Compound	Space group	Theory	Volume per atom [Å3/atom]	lab value
rock-salt ZrC	No. 225	PBE	13.0	volume 12.98 Å³/atom (298 K, diffraction)
AlNbCo6	No. 123	PET-OMat-S (machine-learned potential)	11.7	-